HSE run on CrLiRb2Br6 [P-3m1, No. 164] finished: theoretical largest energy gap near the Fermi level = 3.043 eV, theoretical energy gap between occupied and unoccupied states = 3.043 eV, maximum spin magnetic moment on a single atom = 3.031 Bohr magnetons
AM05 run on TiCa4N4 [P-1, No. 2], P(N) center (site 2 of 4), substituted fraction x = 1/16 finished: theoretical largest energy gap near the Fermi level = 1.499 eV, theoretical energy gap between occupied and unoccupied states = 1.499 eV
HSE06+D3(BJ) run on Cu2TeBr6 [R-3], neutral Cu vacancy, 36-atom cell finished: theoretical largest energy gap near the Fermi level = 2.022 eV, theoretical energy gap between occupied and unoccupied states = 0.150 eV, net spin magnetic moment per cell = 1 Bohr magnetons, maximum spin magnetic moment on a single atom = 0.456 Bohr magnetons
GW (G0W0@r2SCAN) run on SnPb5SSe5 [P1, No. 1], neutral S(Se) center (site 3 of 5), 36-atom simulation cell finished: theoretical largest energy gap near the Fermi level = 0.524 eV, theoretical energy gap between occupied and unoccupied states = 0.524 eV
GW (G0W0@r2SCAN) run on AgPS [Pnma] finished: theoretical largest energy gap near the Fermi level = 0.781 eV, theoretical energy gap between occupied and unoccupied states = 0.781 eV
GW (G0W0@r2SCAN) run on ZnK2F4 [I4/mmm, No. 139], neutral O(i) center, 35-atom simulation cell finished: theoretical largest energy gap near the Fermi level = 8.233 eV, theoretical energy gap between occupied and unoccupied states = 8.233 eV
HSE run on CdZnO2 [Pna21] finished: theoretical largest energy gap near the Fermi level = 1.621 eV, theoretical energy gap between occupied and unoccupied states = 1.621 eV
M05 run on GaB5P6 [Cm, No. 8], neutral Ga(B) center (site 2 of 5), 24-atom simulation cell finished: theoretical largest energy gap near the Fermi level = 1.839 eV, theoretical energy gap between occupied and unoccupied states = 1.839 eV
r²SCAN run on double perovskite RuGdSr2O6, neutral Sr(Gd) center, 40-atom simulation cell (remark: not the ground state) finished: theoretical largest energy gap near the Fermi level = 0.767 eV, theoretical energy gap between occupied and unoccupied states = 0.000 eV
HSE06+D3(BJ) run on MoWS4 [P-6m2, No. 187] finished: theoretical largest energy gap near the Fermi level = 1.319 eV, theoretical energy gap between occupied and unoccupied states = 1.319 eV [experiment: MoWS4 (alloy, P63/mmc): band gap 1.4 eV (photoluminescence at ambient conditions)]
r2SCAN+rVV10 run on Ga3B4P7 [I-4m2], Ge substituting for Ga (site 2 of 2), 6.67% Ge finished: theoretical largest energy gap near the Fermi level = 0.578 eV, theoretical energy gap between occupied and unoccupied states = 0.000 eV
GGA-PBEsol run on wurtzite-derived ZnSiN2, Sn(Zn) center, substituted fraction x = 1/8 finished: theoretical largest energy gap near the Fermi level = 1.793 eV, theoretical energy gap between occupied and unoccupied states = 1.302 eV
DFT-LDA run on Cd3MgSTe3 [R3m, No. 160], neutral V(Te) center (next to 1 Cd and 3 Mg), 32-atom simulation cell finished: theoretical largest energy gap near the Fermi level = 0.476 eV, theoretical energy gap between occupied and unoccupied states = 0.476 eV
vdW-DF2 run on TiZnN2 [I-42d, No. 122] finished: theoretical largest energy gap near the Fermi level = 1.867 eV, theoretical energy gap between occupied and unoccupied states = 1.867 eV
PBEsol+D3(BJ) run on Al4Ga2P3As3 [Cm, No. 8] finished: theoretical largest energy gap near the Fermi level = 1.219 eV, theoretical energy gap between occupied and unoccupied states = 1.219 eV
HSE run on Sn2GeSi3N8 [R3m, No. 160], neutral V(N) center (next to 1 Ge and 3 Si), 28-atom simulation cell finished: theoretical largest energy gap near the Fermi level = 0.711 eV, theoretical energy gap between occupied and unoccupied states = 0.000 eV
OFR2 run on Pb4S2SeTe [R-3m, No. 166], Bi(Pb) center (next to 3 S and 3 Se), substituted fraction x = 1/16 finished: theoretical largest energy gap near the Fermi level = 0.516 eV, theoretical energy gap between occupied and unoccupied states = 0.000 eV
HSE06+SOC run on Ba6S5Te [C2/m, No. 12], Bi(Te) center, substituted fraction x = 1/4 (remark: doubtful) finished: theoretical largest energy gap near the Fermi level = 0.977 eV, net spin magnetic moment per cell = 0.419 Bohr magnetons, highest atom-resolved orbital moment mL in absolute value = 0.088 Bohr magnetons
HSE run on InAgSeO5 [C2/c, No. 15] finished: theoretical largest energy gap near the Fermi level = 2.198 eV, theoretical energy gap between occupied and unoccupied states = 2.198 eV
rSCAN run on Al6P2AsSb3 [P3m1] finished: theoretical largest energy gap near the Fermi level = 0.607 eV, theoretical energy gap between occupied and unoccupied states = 0.607 eV
HISS run on rock-salt ZnO, Pt(Zn) center, substituted fraction x = 1/27 finished: theoretical largest energy gap near the Fermi level = 2.502 eV, theoretical energy gap between occupied and unoccupied states = 2.502 eV [experiment: undoped ZnO (hexagonal (C6v)): band gap 3.44 eV (single crystal, direct)]
HSE run on CdMgTe2 [Pmc2_1, No. 26], Zn(Mg) center, substituted fraction x = 1/8 finished: theoretical largest energy gap near the Fermi level = 2.283 eV, theoretical energy gap between occupied and unoccupied states = 2.283 eV
DD-PBE0+SOC run on Cd5PbS2Se4 [Cm, No. 8] finished: theoretical largest energy gap near the Fermi level = 1.524 eV, theoretical energy gap between occupied and unoccupied states = 1.524 eV
GGA-PBEsol run on ZnTe, substitutional vanadium on the Zn site, 12.5% V doping (remark: doubtful) finished: theoretical largest energy gap near the Fermi level = 0.321 eV [experiment: undoped ZnTe (zincblende, F-43m): band gap 2.28 eV (300 K)]
GGA-PBEsol run on Ag2CdSiS3Se [Cm] finished: theoretical largest energy gap near the Fermi level = 0.755 eV, theoretical energy gap between occupied and unoccupied states = 0.755 eV
DD-r2SCANH run on TiZr2S6 [P-3m1, No. 164] finished: theoretical largest energy gap near the Fermi level = 1.126 eV, theoretical energy gap between occupied and unoccupied states = 1.126 eV
HSE06+D3(BJ) run on HfTiSnS6 [P3m1], Zr substituting for Hf, 1 in 4 finished: theoretical largest energy gap near the Fermi level = 1.079 eV, theoretical energy gap between occupied and unoccupied states = 1.079 eV
evGW0@r2SCAN run on gamma-MoCuO4 finished: theoretical largest energy gap near the Fermi level = 3.387 eV, theoretical energy gap between occupied and unoccupied states = 3.387 eV
GW (G0W0@r2SCAN) run on ZnCu2SiSSe3 [P1, No. 1], neutral V(Se) center (site 1 of 2), 40-atom simulation cell (remark: doubtful) finished: theoretical largest energy gap near the Fermi level = 0.890 eV
HSE run on Al3Ga4P7 [R3, No. 146] finished: theoretical largest energy gap near the Fermi level = 2.295 eV, theoretical energy gap between occupied and unoccupied states = 2.295 eV
HSE06+D3(BJ) run on CrS2 [R3m, No. 160], neutral O(i) center, 48-atom simulation cell finished: theoretical largest energy gap near the Fermi level = 0.908 eV, theoretical energy gap between occupied and unoccupied states = 0.908 eV
DD-RSH-CAM run on AgRb5Sb2 [R-3m, No. 166], neutral Rb(Ag) center, 32-atom simulation cell (remark: doubtful) finished: theoretical largest energy gap near the Fermi level = 1.110 eV